Calculated properties

rhombohedral HfMoC2 in R3m by DFT-PBE -> density of states within about 0.2 eV of the Fermi level 0.550 states/eV per atom, mean Fermi velocity 2.690 10⁵ m/s
hexagonal WReS2Se2 in P-6m2, biaxially strained by +0.8% in the (11-20) plane by PBE+D3(BJ) -> density of states within about 0.2 eV of the Fermi level 0.380 states/eV per atom, energy relative to the unstrained cell 0.878 meV/atom, mean in-plane stress, positive in tension 1.148 GPa
rhombohedral Mo4S3 in R-3m, constrained to the Mo4Se3 lattice by DFT (LDA) -> density of states within about 0.2 eV of the Fermi level 0.534 states/eV per atom
cubic perovskite SRO, under 2.5 GPa by DFT (LDA) -> density of states within about 0.2 eV of the Fermi level 0.915 states/eV per atom, spin polarisation near the Fermi level 6.74 %, largest spin moment on one atom 0.372 μB; vs experiment: SrRuO3 (Pnma) at ambient pressure: ordered moment 1.4 μB (for Ru, neutron powder diffraction)
orthorhombic tellurium (Te) in Pmma by DFT (r2SCAN) -> density of states within about 0.2 eV of the Fermi level 0.529 states/eV per atom, energy relative to the C2/m structure 6.72 meV/atom
cubic AlWCo4 in F-43m by DFT-PBEsol -> density of states within about 0.2 eV of the Fermi level 1.303 states/eV per atom, spin polarisation near the Fermi level -12.75 %, largest spin moment on one atom 0.340 μB
trigonal Ga2NAs in P3m1, biaxially strained by +2.4% in the (0001) plane by revPBE -> density of states within about 0.2 eV of the Fermi level 0.133 states/eV per atom
orthorhombic Cu3Ag3Sn2 in Pmm2, ε_biax = +2% in the (001) plane, all other strains zero by DFT-PBEsol -> density of states within about 0.2 eV of the Fermi level 0.272 states/eV per atom, mean in-plane stress, positive in tension 4.175 GPa